Calculated properties

Ge3SiO8 (C2), neutral O interstitial, 24-atom cell by DFT-r2SCAN -> largest shift of a host atom 0.679 Å
orthorhombic CuSe2(100), 5.0 Å thick film by DFT-PBEsol -> surface energy 0.53 J/m2
ZnIn2Se4 (I-4, #82), neutral O_i, in-plane strain: -1% biaxial, plane: (001), cell size: 35 atoms, μi = μi(pure element) by DFT-PBE -> formation energy -0.13 eV
Mo2SbS2 (P21/m) by SCAN (remark: doubtful: it includes the strain energy of another functional's geometry) -> formation energy -0.58 eV/atom
Bi5SbSeTe8 (Cm), sheet, 1 layer by PBE+D3 (remark: doubtful: it includes the strain energy of another functional's geometry) -> formation energy -0.16 eV/atom
ZnGeCSe(11-20) (R3m, #160), 3.5 Å thick film by DFT-PBE -> surface energy 0.36 J/m2
Bi2Se3(001) (Pnma, #62), 11.4 Å thick film by DFT-PBEsol -> mean distance to the nearest neighbour 2.731 Å, distance between the film's outermost nuclei 10.58 Å, shortest distance between two atoms 2.682 Å
HfZrO4 (Pc), (010) surface, 5.0 Å film by SevenNet-l3i5+D3(BJ) (machine-learned potential) -> surface energy 1.85 J/m2
ZnSiN2 (R3m), (11-20) surface, 9.2 Å film by DFT-PBEsol -> surface energy 1.19 J/m2
InAlN2 (P3m1, #156), neutral Va_Al (site 2 of 2), supercell size: 32 atoms by DFT-PBE (remark: doubtful: the moment doesn't fit the electron count, so bands are partly filled on this k-mesh) -> net spin moment of the cell 2.439 μB, largest spin moment on one atom 0.444 μB
Cd3SeS2 (Imm2), (100) surface, 6.3 Å film by DFT-PBEsol -> calculated smallest direct gap 1.651 eV
SrPbTi2O6 (Fm-3m, #225) by DFT-PBE -> mean electronic relative permittivity 7.436, long-wavelength refractive index (mean over directions) 2.727, birefringence (extraordinary less ordinary index) 0.000 [experimental value: Pb0.5Sr0.5TiO3 (alloy): refractive index = 2.27 (film, at 532 nm)]
MnFe3 (P-6m2, #187) by DFT (LDA) -> density of states within about 0.2 eV of the Fermi level 1.190 states/eV per atom, mean Fermi velocity 3.322 10⁵ m/s
ZrTiO4(100) (C2, #5), 7.3 Å thick film by DFT-PBEsol -> ionization potential 7.62 eV
HfSi2N4 (Pm) by MACE-MPA-0 (machine-learned potential) -> volume 12.4 Å³/atom
zinc-blende GaSb (F-43m, #216) by PET-OMat-S (machine-learned potential) -> formation energy -0.14 eV/atom [experimental value: formation enthalpy = -41.9 kJ/mol]
Fe4CoNi2 (R-3m) by MEAM (force field) (remark: without LO-TO splitting) -> highest zone-center phonon 285 cm-1
Ba3As2O8 (R-3m, #166) by DFT-PBE (remark: doubtful: it includes the strain energy of another functional's geometry) -> formation energy -2.24 eV/atom [experimental value: formation enthalpy = -3421.7 kJ/mol (298.15 K)]
ScGa2Al3N6 (Cm) by PBE0 -> calculated band gap 5.11 eV
hexagonal close-packed Ni(0001), 11.9 Å thick film by WC -> magnetic moment 0.64 μB/atom
HfVN2(11-20) (P-6m2, #187), 3.6 Å thick film by DFT-r2SCAN (remark: doubtful: it includes the strain energy of another functional's geometry) -> surface energy 1.45 J/m2
Ga3AlAs4 (P3m1, #156), neutral Al_Ga (site 2 of 3), supercell size: 32 atoms by DFT-PBE -> calculated widest gap near the Fermi level 0.469 eV, calculated gap between filled and empty levels 0.469 eV [experimental value: Ga0.75Al0.25As (alloy, F-43m): band gap = 1.81 eV (film, 300 K, direct, reflectivity)]
ZrTiNb (P-6m2, #187) by optB88-vdW (remark: doubtful: it includes the strain energy of another functional's geometry) -> energy of mixing from ZrTi2 and ZrNb2 in the P-6m2 structure 27.36 meV/atom
In3GaSe2S2 (Pm) by HSE06+D3(BJ)-ATM -> calculated band gap 1.32 eV